Computed values

According to r2SCAN, LaThTaO6 (space group #150) has a static relative permittivity of 23.4. According to r²SCAN+rVV10, Cs2I3Br (space group #12) has a static relative permittivity of 7.9. Experiment gives Ta2O5 (phase not stated) a static permittivity of 25 (bulk material). At the r2SCAN level, B-Ta2O5 (space group C2/c) shows a static relative permittivity of 32.2. According to r2SCAN, Pb2Al2O5 (space group #15) has a static relative permittivity of 24.2. According to r2SCAN, Lu3Al2F15 (space group #167) has a static relative permittivity of 5.9. According to r²SCAN+rVV10, elpasolite dicesium sodium yttrium hexachloride has a static relative permittivity of 7.3. At the r2SCAN level, selenious anhydride (SeO2) (space group #26) shows a static relative permittivity of 7.5. According to r2SCAN, LiNbTe2 (space group #194) has a static relative permittivity of 19.3. At the r2SCAN level, cadmium dithiocyanate (Cd(SCN)2) (space group #58) shows a static relative permittivity of 8.8. At the r2SCAN level, KLiPb2Te3 (space group R3m) shows a static relative permittivity of 25.5. Measurements on KN3 (I4/mcm) find a static permittivity of 6.9. At the r2SCAN level, KN3 (space group C2/m) shows a static relative permittivity of 5.8. According to r²SCAN+rVV10, CsAlP2O7 (space group P21/c) has a static relative permittivity of 6.4. Measurements on CuAlO2 (R-3m) find a static permittivity of 9.3 (single crystal, in the basal plane, infrared reflectance and fringe fit). At the r2SCAN level, delafossite copper aluminum dioxide (space group #166) shows a static relative permittivity of 9.0. According to r²SCAN+D4, zinc(II) chloride (ZnCl2) (space group #137) has a static relative permittivity of 5.7. According to r2SCAN, Hf3GeO8 (space group #13) has a static relative permittivity of 28.8. According to r²SCAN+rVV10, KZnScSe3 (space group #11) has a static relative permittivity of 12.2.